Computed values

Within r2SCAN, YSc<sub>2</sub>In<sub>2</sub>N<sub>5</sub> (space group R3m, rhombohedral) (+2.25% uniaxial strain parallel to [0001]) is found to have an atomic volume of 12.7 Å³ per atom.
Hf<sub>2</sub>MnIr<sub>2</sub>NiAl<sub>2</sub> (space group P-4m2, tetragonal) was studied in PET-OMat-S (machine-learned potential), where its atomic volume equals 15.0 Å³ per atom.
MgCdHg<sub>4</sub>S<sub>2</sub>Se<sub>4</sub> (space group P1, triclinic) was studied in r2SCAN, where its atomic volume equals 27.6 Å³ per atom.
Within optB88-vdW, Ni<sub>3</sub>SbI<sub>3</sub> (space group Pm, monoclinic) is found to have an atomic volume of 26.0 Å³ per atom.
Within PET-OMat-S (machine-learned potential), NbCr<sub>2</sub>InB<sub>4</sub> (space group Pmmm, orthorhombic) is found to have an atomic volume of 10.5 Å³ per atom.
Within PET-MAD-S 1.6 (machine-learned potential), Cd5BeSSe5 (space group P3m1) is found to have an atomic volume of 26.4 Å³ per atom.
Within r2SCAN, Sr2CaSn3O9 (space group Pm) is found to have an atomic volume of 13.0 Å³ per atom.
Within SOGGA, SrLi2Pt (space group Cmcm) is found to have an atomic volume of 21.8 Å³ per atom.
Sn<sub>2</sub>Si<sub>4</sub>C<sub>5</sub>Ge (space group Pmm2, orthorhombic) (under an applied pressure of 5 GPa) was studied in HSE06, where its atomic volume equals 13.0 Å³ per atom.
Within SevenNet-l3i5 (machine-learned potential), CaAu<sub>2</sub>Sn<sub>7</sub> (space group I4/mmm, tetragonal) (+0.75% uniaxial strain parallel to [001]) is found to have an atomic volume of 26.9 Å³ per atom.
SbScO<sub>3</sub> (space group R3m, rhombohedral) was studied in r2SCAN, where its atomic volume equals 14.9 Å³ per atom.
Within rVV10, C<sub>15</sub>H<sub>15</sub>N<sub>3</sub>O<sub>2</sub> (space group P-1, triclinic) is found to have an atomic volume of 9.1 Å³ per atom. Experiment gives C15H15N3O2 (P-1) a volume of 9.46 Å³/atom (120 K, diffraction).
Within PBEsol, RuInO<sub>4</sub> (space group P2<sub>1</sub>/c, monoclinic) ((001)-plane biaxial strain: +1.5%) (remark: doubtful) is found to have an atomic volume of 11.8 Å³ per atom.
Within LDA, NiCuAl2 (space group P4/mmm) (-1% biaxial strain in the (001) plane) is found to have an atomic volume of 11.8 Å³ per atom.
Within PBEsol, calcite-type FeBO3 (space group R-3c) is found to have an atomic volume of 8.8 Å³ per atom. As measured, FeBO3 (R-3c) has a volume of 8.95 Å³/atom (diffraction).
ordered MgNi<sub>5</sub>As<sub>1.5</sub>P<sub>0.5</sub> (space group C2, monoclinic) was studied in HSE06, where its atomic volume equals 12.9 Å³ per atom.
α-cristobalite GeO<sub>2</sub> (space group P4<sub>1</sub>2<sub>1</sub>2, tetragonal) was studied in PBEsol (remark: doubtful), where its atomic volume equals 14.9 Å³ per atom. As measured, GeO2 (P42/mnm) has a volume of 9.21 Å³/atom (diffraction).
Within r2SCAN, chalcopyrite AgGaSe<sub>2</sub> (space group I-42d, tetragonal) (under an applied pressure of 2 GPa) is found to have an atomic volume of 24.1 Å³ per atom. Experimentally, AgGaSe2 (I-42d) at ambient pressure has a volume of 24.26 Å³/atom (diffraction).
Within r2SCAN+D3(BJ), TiVSn<sub>2</sub>S<sub>8</sub> (space group P-3m1, trigonal) is found to have an atomic volume of 20.7 Å³ per atom.
Within PBEsol, RbInAs (space group C2/m) is found to have an atomic volume of 32.5 Å³ per atom.
Within PET-OMAD-S+D3(BJ) (machine-learned potential), ordered WS<sub>1.5</sub>Se<sub>0.5</sub> (space group R3m, rhombohedral) (R3m ordering, 20% unlike pairs) is found to have an atomic volume of 17.0 Å³ per atom.
Within r2SCAN, TeS (space group P1) (remark: doubtful: it relaxed to a cell whose proportions differ from the given one's by over 8%) is found to have an atomic volume of 30.8 Å³ per atom.
CrRuIrGa (space group R3m, rhombohedral) (+1% uniaxial strain parallel to [1-100]) was studied in PET-OMat-S (machine-learned potential), where its atomic volume equals 13.9 Å³ per atom.
Within PET-OMat-S (machine-learned potential), Nb7Ni6 (space group R-3m) (at 20 GPa) is found to have an atomic volume of 13.4 Å³ per atom.
MgGeP<sub>2</sub> (space group I-42d, tetragonal) ((001)-plane biaxial strain: +1%) was studied in SCAN, where its atomic volume equals 22.1 Å³ per atom.
Within HSE06, HfCr<sub>4</sub>Al<sub>3</sub> (space group P4/mmm, tetragonal) (remark: doubtful: it relaxed to a cell whose proportions differ from the given one's by over 8%) is found to have an atomic volume of 15.7 Å³ per atom.
Within SevenNet-l3i5 (machine-learned potential), NdIrInGa<sub>4</sub> (space group P4/mmm, tetragonal) is found to have an atomic volume of 20.0 Å³ per atom.
HfW<sub>2</sub>N (space group P4/nmm, tetragonal) was studied in r2SCAN-L, where its atomic volume equals 14.0 Å³ per atom.
Within r2SCAN, Ru<sub>3</sub>Mo<sub>3</sub>Ni<sub>2</sub> (space group P4mm, tetragonal) is found to have an atomic volume of 13.6 Å³ per atom.
UIr3 (space group Pm-3m) was studied in rSCAN, where its atomic volume equals 16.4 Å³ per atom. Measurements on it find a volume of 16.45 Å³/atom (diffraction).
V2TaMn3 (space group P4/mmm) was studied in MACE-MPA-0 (machine-learned potential), where its atomic volume equals 12.8 Å³ per atom.
YNbSe<sub>4</sub> (space group C2/c, monoclinic) ((100)-plane biaxial strain: +2.25%) was studied in MACE-MPA-0 (machine-learned potential), where its atomic volume equals 25.7 Å³ per atom.